YPtZn [Pnma], (210) surface | r2SCAN | r2SCAN energy change on adsorption of CH4 without dissociation -0.25 eV
CdSTe4Zn4 [I-4] | r2SCAN+rVV10 | bulk elastic modulus 54 GPa
Dy2MgSi2 [P4/mbm], (110) facet | r2SCAN | workfunction 3.35 eV
AlSi31Ti16 [C2] | r2SCAN | shear elastic modulus 120 GPa | Young's modulus (Y) 282 GPa
Al2GeTe [Pmc21] | r2SCAN+rVV10 | volume 26.5 Å3/atom
bixbyite yttria, non-spin-polarized | r2SCAN+rVV10 | volume 14.8 Å3/atom; vs measured: Y2O3 (Ia-3): volume 14.90 Å³/atom (295 K, diffraction)
C3Sc2Ta2 [C2/m], (001) facet | r2SCAN | surface energy γ 2.29 J m⁻²
double perovskite neodymium magnesium titanate | r2SCAN | volumetric mass density 6.37 g/cm^3 | ΔE vs. competing phases -25 meV atom⁻¹
D019 Mn3Sn | r2SCAN | maximum local magnetic moment 3.90 μB | magnetization 0.00 T | absolute spin polarisation at the Fermi level 0.00 % | energy by which FM order is favored over the best competing order -37 meV per magnetic atom; vs measured: ordered moment 3 μB (hexagonal, AB-stacked breathing kagome, for Mn, neutron diffraction)
LiMn6Ge6 [P6/mmm], elements: metals | r2SCAN | minimum site-exchange energy of two unlike atoms 0.91 eV
Ga3Mg3Ni [C2/m] | r2SCAN | ΔEf -0.23 eV per atom
orthorhombic BiSbSe3 | G0W0@r2SCAN (with r2SCAN's spin-orbit coupling added) | calculated ΔEg (direct minus fundamental, SOC-corrected G0W0) 0.06 eV
AcRhSr [Pnma] | r2SCAN | volume 31.5 Å3/atom
CrB-type NiPr, (010) facet, non-spin-polarized | r2SCAN | workfunction 2.46 eV
Sc4HfN5 [Immm], (010) surface | the study of adsorption in BEEF-vdW (on RPBE's structures) | BEEF-vdW error estimate for E_ads(O) 0.47 eV
O4SbTa [Pnna] | the study of doping limits (r2SCAN, against HSE06's band edges) | EC − EF at the n-type doping limit 1.43 eV
BaPd3Sn [Imma] | r2SCAN+rVV10 | magnetic moment per atom 0.00 μB per atom
cubic BaSnO3 [Pm-3m] | DD-r2SCANH with spin-orbit coupling | minimum direct energy gap less the fundamental gap with the dielectric-dependent hybrid DD-r²SCANH 0.38 eV
orthorhombic AlPdY | r2SCAN | bulk elastic modulus 103 GPa
AgGaMgSe3 [Cm] | r2SCAN+rVV10 | shear elastic modulus 15 GPa | Young's modulus (Y) 42 GPa
GaS3Sc4 [I4/mmm] | r2SCAN | bulk elastic modulus 94 GPa
HgMoTi2 [P4/mmm] | r2SCAN | volume 17.1 Å3/atom
Hg2MgSe3 [Imm2] | r2SCAN | volume 28.4 Å3/atom
O2RbY [R-3m] | PBEsol, at the ground state's structure | estimated EC − E_5d(Ce³⁺) 0.27 eV